Simulation summary

CaTi2O4-type ferroferric oxide; r2SCAN+U; energy gain of the lowest magnetic state found (collinear or noncollinear) over the trial's own order: 0.6 meV per magnetic atom; energy lowering due to spin noncollinearity with the structure frozen: 0.6 meV per magnetic atom; angle between the nearest non-collinear spins: 32 deg; energy lowering from the most stable collinear to a non-collinear spin structure: 0.6 meV per magnetic atom; E(lowest coplanar or collinear) − E(noncoplanar): 0.0 meV per magnetic atom; energy gain of the most stable spin configuration, collinear or otherwise, over ferromagnetic alignment: 107 meV per magnetic atom
Sc<sub>2</sub>RhSi<sub>2</sub>(20-1) surface (space group C2/m); DFT (r2SCAN); surface energy per unit area: 1.32 J m-2
TlAgCd<sub>6</sub>O<sub>8</sub> (space group Fm-3m); DFT (r2SCAN); average volume per atom: 13.3 A^3/atom
Co<sub>2</sub>MnO<sub>5</sub>(OH) (space group Pmn2<sub>1</sub>); DFT (r2SCAN); bulk modulus B<sub>0</sub>: 222 GPa
Au<sub>3</sub>IrOF<sub>4</sub> (space group P1); DFT (r2SCAN); formation energy: -0.93 eV per atom
CuSn<sub>2</sub>O<sub>3</sub> (space group I4/mmm); r2SCAN+rVV10; formation energy: -1.21 eV per atom
Ti<sub>2</sub>CrAl<sub>5</sub>(100) surface (space group P4/mmm); DFT (r2SCAN); surface energy per unit area: 1.74 J m-2
Li<sub>2</sub>VMo<sub>3</sub>N<sub>6</sub> (space group P6<sub>3</sub>/mcm); DFT (r2SCAN); bulk modulus B<sub>0</sub>: 253 GPa
HfGa (space group P4/mmm), without spin polarization; DFT (r2SCAN); formation energy: -0.44 eV per atom
Ca<sub>6</sub>La<sub>4</sub>Fe<sub>4</sub>Nb<sub>4</sub>As<sub>3</sub>PN<sub>12</sub>S<sub>2</sub> (space group Amm2); DFT (PBEsol); rigidity modulus: 66 GPa; tensile modulus: 166 GPa
Sr<sub>2</sub>Al<sub>2</sub>TiO<sub>7</sub>(101) surface (space group P-42<sub>1</sub>m); DFT (r2SCAN); surface energy per unit area: 1.02 J m-2
Cs3RbPb2SnSi (space group Cc); r2SCAN+rVV10; average volume per atom: 44.8 A^3/atom
silica (space group Pn-3m); DFT (r2SCAN); average volume per atom: 9.0 A^3/atom [experiment: SiO2 (P3221): volume 12.54 Å³/atom (diffraction)]
TiMoMnRu<sub>3</sub>Ga<sub>2</sub> (space group Cmme); DFT (PBEsol); formation energy: -0.36 eV per atom
YCuS<sub>2</sub> (space group P3m1); r2SCANh; average volume per atom: 20.4 A^3/atom [experiment: YCuS2 (Pnma): volume 21.06 Å³/atom (diffraction)]
Y<sub>2</sub>Mn<sub>3</sub>Ni (space group R-3m), without spin polarization; DFT (r2SCAN); D<sub>calc</sub>: 7.25 g/cm3; atomization energy per atom: 3.47 eV per atom; total DOS at the Fermi energy: 1.132 per eV per atom
Pt<sub>2</sub>Ru<sub>3</sub>O<sub>7</sub> (space group Cmc2<sub>1</sub>); DFT (r2SCAN); D<sub>calc</sub>: 9.78 g/cm3; ΔE vs. competing phases: 114 meV/atom; atomization energy per atom: 5.04 eV per atom; total DOS at the Fermi energy: 0.52 per eV per atom
zinc blende beryllium oxide; r2SCAN+rVV10; bulk modulus B<sub>0</sub>: 228 GPa [experiment: BeO (P63mc): bulk modulus 220.1 GPa (adiabatic)]
Sr<sub>3</sub>Y<sub>2</sub>Sb<sub>4</sub> (space group C2/c); DFT (r2SCAN); average volume per atom: 32.6 A^3/atom
CsAlSe<sub>2</sub> (space group C2/c); SCAN; magnetization M: 0.00 μB/atom
K<sub>3</sub>SrF<sub>5</sub> (space group P-6m2); DFT (r2SCAN); D<sub>calc</sub>: 2.78 g/cm3; ΔE vs. competing phases: 137 meV/atom; atomization energy per atom: 4.20 eV per atom
Zn<sub>2</sub>NI (space group Pnma); vdW-DF-cx; magnetization M: 0.00 μB/atom
Ti<sub>5</sub>VCrBi (space group R3m); DFT (PBEsol); D<sub>calc</sub>: 7.12 g/cm3; ΔE vs. competing phases: 152 meV/atom; total DOS at the Fermi energy: 1.21 per eV per atom
D8₈ Mn<sub>5</sub>Si<sub>3</sub>, element: N; the filling of voids (a learned potential's choice of filling); number of N atoms inserted per formula unit: 1